Simulation summary

Q: What does r2SCAN+U give for NaNpO(PO4) in No. 15?
A: The calculated least direct gap is 1.99 eV and the calculated band gap with spin-orbit coupling is 1.85 eV.

Task: estimate the r2SCAN+rVV10 result for Cs2Np2SnSe6 in No. 12.
Answer: field gradient Vzz (Cs) -10.5 ×10²¹ V/m², field gradient's asymmetry (Cs) 0.20, quadrupole coupling size (Cs) 0.875 MHz, highest NQR line (Cs) 0.187 MHz, field gradient Vzz (Sn) -1.54 ×10²¹ V/m² and field gradient's asymmetry (Sn) 0.39

Task: estimate the HSE result for TlSn2VCl8 in No. 2.
Answer: sizes of the largest moments within atomic spheres (V) 1.73 μB

Q: What does r²SCAN give for SrC2O2N2 in No. 161?
A: The gap slope with pressure is -68.2 meV/GPa, the calculated gap slope with log volume is 3.66 eV, the calculated least direct gap slope with log volume is 3.63 eV and the hydrostatic bulk modulus is 53.7 GPa.

Task: estimate the r²SCAN result for Ca2Ni4InGe3 in No. 115.
Answer: electrons per atom (filled shells, Ge 4s) 1.5, band centre from the Fermi level (filled shells, Ge 4s) -8.96 eV, electrons per atom (filled shells, Ge 4p) 3.3 and band centre from the Fermi level (filled shells, Ge 4p) -3.24 eV

Q: What does r2SCAN+rVV10 give for La3TiSb5 in No. 193 (remark: metallic, and in good metals electrons carry most of the heat)?
A: The electronic thermal conductivity by Wiedemann Franz at 300 K (r2SCAN) is 15 W/(m K), the bulk over shear modulus is 1.76, the longitudinal sound speed is 4.00 km/s, the transverse sound speed is 2.28 km/s, the mean sound speed is 2.53 km/s, the Debye temperature is 249 K and the minimum lattice thermal conductivity is 0.52 W/(m K).
In the lab, La3TiSb5 (P63/mcm) shows a Debye temperature of 223 K (calorimetric, relaxation calorimetry).

Task: estimate the r²SCAN result for Ti4C in No. 166.
Answer: unscreened plasma energy of free electrons 2.85 eV, lowest plasmon 16.65 eV, sunlight absorbed by an opaque piece 46 %, daylight through a 10 nm film 29 % and mean interband ε2 from 800 to 2500 nm 36

Q: What does r2SCAN+rVV10 give for C3H10N2O2 in No. 33?
A: The electron mass (along a) is 0.77 m_e, the electron mass (along b) is 1.4 m_e and the electron mass (along c) is 5.3 m_e.

Task: estimate the r²SCAN result for NpIn3 in Pm-3m.
Answer: sizes of spin moments (with spin-orbit coupling, Np) 3.66 μB

Task: estimate the r²SCAN result for ScTa5C5 in No. 12.
Answer: bulk modulus 279 GPa

Q: What does r²SCAN give for HfGaAl in No. 74?
A: The permittivity at 633 nm (ε1) is 7.3 and the permittivity at 633 nm (ε2) is 33.

Task: estimate the r2SCAN + spin-orbit coupling result for Ba3SnO4 in No. 31.
Answer: valence spin splitting 0.00 meV, valence spin splitting coefficient α 0.09 eV Å and conduction spin splitting 0.00 meV